Computed values

## chalcopyrite AgInSe2 (I-42d)
r2SCAN results
volume: 28.1 Å³ per atom
measured: volume 27.27 Å³/atom (diffraction)

## Cr7Se9Cl3 (Cm)
r2SCAN results
density: 4.78 g/cm³
energy above competing phases: 34 meV/atom
cohesive energy: 3.64 eV/atom

## potassium magnesium hydride K2MgH4 (I4/mmm)
r2SCAN results
density: 1.63 g/cm³
energy above competing phases: -12 meV/atom
cohesive energy: 2.17 eV/atom

## Ba2SrTeO6 (Fm-3m)
HSE06 results
computed least direct gap: 5.42 eV
computed band gap with spin-orbit coupling: 5.41 eV
density: 6.14 g/cm³
energy above competing phases: 10 meV/atom

## rubidium chromium telluride RbCr5Te8 (C2/m)
r2SCAN results
largest atomic moment: 3.22 μB
magnetisation: 0.45 T
size of the spin polarisation at Fermi level: 99 %
lead of parallel spins over the best other order: 12 meV per magnetic atom

## Cu3Si2Te2O13 (P-1)
r2SCAN+D4 results
volume: 17.0 Å³ per atom

## titanium iridium bismuth antimonide Ti3Ir3Bi2Sb (P3m1)
r2SCAN+D4 results
volume: 19.9 Å³ per atom

## GeSiP2 (R3m)
r2SCAN results
volume: 22.1 Å³ per atom

## titanium tantalum carbide Ti2TaC2 (P63/mmc)
r2SCAN results
volume: 12.4 Å³ per atom

## europium rhodium hydride EuRhH3 (Pm-3m)
r2SCAN results
bulk modulus: 112 GPa

## Ag2SeO4 (Fddd)
HSE06 results
magnetic moment: 0.00 μB per atom

## Zn3Sn2ON4 (Cc)
HSE06 results
computed band gap: 1.26 eV